Computed values

When Pb3Cd2S5 (I4/mmm, No. 139) (+1.5% biaxial (100) strain at constant perpendicular cell length) is calculated with HISS+SOC, the effective mass of electrons is 0.22 m_0.

We ran SCAN+rVV10 on antiperovskite Ba3SnO (Pm-3m) (+3% biaxial strain in the (001) plane) and found that its strain energy is 15.17 meV per atom and its average in-plane stress (σxx + σyy)/2 (tensile > 0) is 2.372 GPa.

When TaNb2S3Se3 (Cm, No. 8) is calculated with rev-vdW-DF2, the near-Fermi-level density of states (DOS, window half-width ≈ 0.2 eV) is 0.820 states/eV per atom.

When CuAl8 (I4/mmm, No. 139) is calculated with PBEsol, the cell volume per atom is 15.6 A^3/atom.

We ran PET-OMat-S (machine-learned potential) on SrCa3Mg4 (P4/mmm) and found that its lowest optical-branch frequency at the BZ center (negative for an imaginary mode) is 49.90 cm^-1.

We ran vdW-DF on FeCo4Pt6Rh (Pmm2, No. 25) and found that its net magnetization is 1.05 Bohr magnetons per atom.

We ran vdW-DF-cx on Heusler TaCo2Al ((110)-plane biaxial strain: +1%) and found that its net magnetization is 0.43 Bohr magnetons per atom. As measured, unstrained TaCo2Al (Fm-3m) has a saturation moment per atom of 0.375 μB.

We ran BEEF-vdW on NaAcPb2S4 (F222, No. 22) (remark: doubtful: it includes the strain energy of another functional's geometry) and found that its energy difference ΔE with respect to the I4/mmm ordered configuration is 17.57 meV per atom.

We ran PBEsol on AgBGeSe4 (I-4) and found that its threshold energy for strong absorption (10 per micrometer) is 1.683 eV, its reflectance (589 nm) is 39.32 %, its refractive index n (λ = 589 nm) is 3.823, its k at 589 nm is 1.392, its refractive index n (λ = 193 nm) is 1.744 and its k at 193 nm is 1.908.

We ran HSE06+D3(BJ) on CuGaSeTe (R3m) and found that its ΔHf is -0.09 eV per atom.

When NbS3-I (P-1, No. 2) (+3% [100]/[010] shear strain) is calculated with r²SCAN+D3(BJ), the strain energy is 1.889 meV per atom and the tangential stress is 1.062 GPa.

We ran PBEsol on FrMnSb (P4/nmm, No. 129) and found that its cell volume per atom is 33.0 A^3/atom.

When Rb2TeO2F4 (I4/m, No. 87) is calculated with r2SCAN, the ΔHf is -2.27 eV per atom.

We ran MACE-MPA-0 (machine-learned potential) on ordered Sn0.25Ge0.5Si0.25O2 (P-4, No. 81) and found that its bulk elastic modulus is 28 GPa.

We ran r²SCANh on RaNiCl6 (R-3m) and found that its calculated band gap Eg is 0.95 eV.

When scheelite-type SrMoO4 (I41/a, No. 88) (under 8 GPa pressure) is calculated with r2SCAN, the cell volume per atom is 13.4 A^3/atom. In experiments on SrMoO4 (I41/a) at ambient pressure, the volume is 14.55 Å³/atom (diffraction).

We ran PBEsol+SOC on La2FeIn (P4/mmm, No. 123) and found that its near-Fermi-level density of states (DOS, window half-width ≈ 0.2 eV) is 1.192 states/eV per atom, its maximum local spin moment is 1.501 Bohr magnetons and its largest absolute orbital contribution to an atom's magnetic moment is 0.059 Bohr magnetons.

When NaC9H7O7 (P-1, No. 2) (-1.5% strain along [001], no Poisson relaxation) is calculated with r2SCAN (remark: doubtful), the directional harmonic mean hole mass ⟨1/mh*⟩⁻¹ is 2.625 m_0.

We ran HSE06 on Cu6SnMoS8 (F-43m) (at 2 GPa) and found that its cell volume per atom is 19.5 A^3/atom.

We ran HISS on Cr3Si-type Nb3Al (-1% uniaxial deformation along [001]) and found that its cell volume per atom is 17.2 A^3/atom.

When MgLiP (P4/nmm, No. 129) is calculated with PBEsol, the ΔHf is -0.70 eV per atom.

When CaPtPdGe2 (I-4m2, No. 119) (keeping the CaCoPdGe2 lattice) is calculated with PET-OMat-S (machine-learned potential), the single-crystal elastic constant C44 is 37.17 GPa, the Poisson's ratio (Voigt–Reuss–Hill average) is 0.425, the speed of sound (longitudinal, polycrystalline) is 4.074 km s⁻¹, the S-wave velocity of the polycrystalline material is 1.472 km s⁻¹ and the Debye temperature (elastic) is 190.2 K.

We ran HSE06 on In6Se5 (C2/m, No. 12) and found that its cell volume per atom is 26.5 A^3/atom.

When CoPt2Cu2Al (Fmm2, No. 42) (under 12 GPa pressure) is calculated with EV93, the near-Fermi-level density of states (DOS, window half-width ≈ 0.2 eV) is 0.763 states/eV per atom, the spin polarisation of the electronic states near the Fermi level is -29.06 % and the maximum local spin moment is 1.294 Bohr magnetons.

We ran HSE06 on Tl2MnSiS4 (I-42m, No. 121) and found that its density ρ is 5.259 g cm⁻³, its mean nearest-neighbour (NN) spacing is 2.439 angstrom, its cell length a is 7.869 angstrom, its c is 6.323 angstrom and its ⟨d⟩ from the S site to its 2 NNs is 2.310 angstrom.

When C2H6N10S2 (P-1, No. 2) ((001)-plane biaxial strain: -0.5%) is calculated with PBE0-1/3, the calculated band gap Eg is 4.79 eV.

When Au3Sc3S3Te2Se (Cm, No. 8) (keeping the Au3In3S3Te2Se lattice) is calculated with HSE06, the calculated band gap Eg is 0.16 eV.

When InGaCl6 (C2) is calculated with rev-vdW-DF2, the ΔHf is -1.23 eV per atom.

When Sn3Ge2Si7 (Cm, No. 8) (+2.4% uniaxial deformation along [001]) is calculated with r2SCAN, the longest Sn bond length in the first coordination shell is 2.765 angstrom and the average Poisson strain is -0.700 %.

We ran PBEsol+DMFT on Nb6C3N (R3, No. 146) and found that its maximum PM-phase persistent d-shell moment is 0.088 Bohr magnetons, its instantaneous d-shell moment (maximum over sites) is 1.679 Bohr magnetons and its quasiparticle mass enhancement is 1.083.

We ran r2SCAN on Sr2ZnPSb (Cmc21, No. 36) (under 4 GPa pressure) and found that its cell length a is 4.320 angstrom, its lattice constant b is 15.90 angstrom, its c is 7.703 angstrom, its density ρ is 4.936 g cm⁻³, its mean nearest-neighbour (NN) spacing is 2.725 angstrom and its ⟨d⟩ from the Sb site to its 8 NNs is 3.138 angstrom.

When Li2MgC2O6 (R-3, No. 148) is calculated with PBEsol, the directional harmonic mean hole mass ⟨1/mh*⟩⁻¹ is 3.961 m_0.